First-principles data

We ran DFT-LDA on Mg2PI (P3m1) (remark: without LO-TO splitting) and found that its highest optical phonon frequency at Γ is 408 1/cm. We ran WC on a two-dimensional structure of Br1 Cd1 I1 (+0.8% in-plane biaxial strain) (remark: without LO-TO splitting) and found that its highest optical phonon frequency at Γ is 168 1/cm. We ran PET-OMAD-S (machine-learned potential) on Al1 As3 Ga2 (P3m1) (remark: without LO-TO splitting) and found that its highest optical phonon frequency at Γ is 356 1/cm. We ran PET-OMAD-S (machine-learned potential) on fluorite-type nickel disilicide (uniaxial strain ∥ [001]: -4.5%, transverse dimensions constant) (remark: without LO-TO splitting) and found that its highest optical phonon frequency at Γ is 388 1/cm. We ran DFT-LDA on ordered Zn0.5Cd0.5O (P4/mmm) (under biaxial strain of +3.6% in the (100) plane) (remark: without LO-TO splitting) and found that its highest optical phonon frequency at Γ is 454 1/cm. We ran PET-OMAD-S (machine-learned potential) on ordered WTaSi1.5Ge0.5 (Pmm2) (remark: without LO-TO splitting) and found that its highest optical phonon frequency at Γ is 430 1/cm. We ran DFT (PBE) on calcium nitride fluoride (P-3m1) (remark: without LO-TO splitting) and found that its highest optical phonon frequency at Γ is 504 1/cm. When MgZnO2 (R-3m) (+2.4% biaxial strain in the (0001) plane, other dimensions held) is calculated with MACE-MPA-0 (machine-learned potential) (remark: without LO-TO splitting), the highest optical phonon frequency at Γ is 483 1/cm. We ran PET-MAD-S 1.6 (machine-learned potential) on Cu6 Mo1 S8 Sn1 (Pm) (remark: without LO-TO splitting) and found that its highest optical phonon frequency at Γ is 406 1/cm. When C1 Hf1 N1 Nb1 (P4/mmm) is calculated with DFT (PBEsol) (remark: without LO-TO splitting), the highest optical phonon frequency at Γ is 594 1/cm. We ran DFT (PBEsol) on Ag1 Re2 (Fmmm) (remark: without LO-TO splitting) and found that its highest optical phonon frequency at Γ is 210 1/cm. We ran DFT (PBEsol) on Ca2 O6 Sn1 Ti1 (I4/m) (lattice parameters set to Pb2TiSnO6 values) (remark: without LO-TO splitting) and found that its highest optical phonon frequency at Γ is 720 1/cm. We ran DFT (r2SCAN) on B2 Os2 Th1 (Fddd) (under biaxial strain of +1.5% in the (010) plane) (remark: without LO-TO splitting) and found that its highest optical phonon frequency at Γ is 765 1/cm. We ran AM05 on NaLiSc2Te4 (P4/mmm) (remark: without LO-TO splitting) and found that its highest optical phonon frequency at Γ is 255 1/cm. Measurements on unstrained O6 Pb2 Sc1 Ta1 (Fm-3m) find a highest zone-centre phonon of 823 cm⁻¹ (single crystal, Raman scattering). When O6 Pb2 Sc1 Ta1 (Amm2) (uniaxial strain ∥ [001]: -1%) is calculated with DFT (PBEsol) (remark: without LO-TO splitting), the highest optical phonon frequency at Γ is 738 1/cm. When Ge1 Hf1 S6 Si1 (P2) is calculated with MACE-MPA-0 (machine-learned potential) (remark: without LO-TO splitting), the highest optical phonon frequency at Γ is 506 1/cm.